compound & space group & method & volume per atom [A^3/atom] & measured \\
\hline
Sb2AsSe2 & C2/m & r2SCAN+D4 & 27 & - \\
LiNb$_{10}$O$_{18}$ & P2$_{1}$/c, #14 & r2SCANh & 12 & - \\
BaWN3 & P21/c & r²SCAN & 17 & - \\
RaTi$_{6}$O$_{13}$ & P$\bar{1}$, #2 & r2SCANh & 12 & - \\
Ni$_{2}$SbTe & P$\bar{6}$m2, #187 & r²SCAN & 18 & - \\
Pt3Ge2 & Cmcm & r²SCAN & 16 & Pt3Ge2 (Pnma): volume = 15.83 Å³/atom (diffraction) \\
Ga$_{2}$CrTe$_{4}$ & P$\bar{3}$m1, #164 & r²SCAN & 30 & - \\
Y$_{4}$Te$_{3}$Se$_{2}$S$_{2}$ & C2/m, #12 & r2SCAN+rVV10 & 29 & - \\
MoCoSi & Pnma, #62 & r²SCAN & 12 & - \\
PS2 & P21 & r2SCAN+rVV10 & 22 & - \\
YBiO$_{4}$ & P2$_{1}$/c, #14 & r²SCAN & 13 & - \\
ScCu$_{4}$In & F$\bar{4}$3m, #216 & r²SCAN & 14 & - \\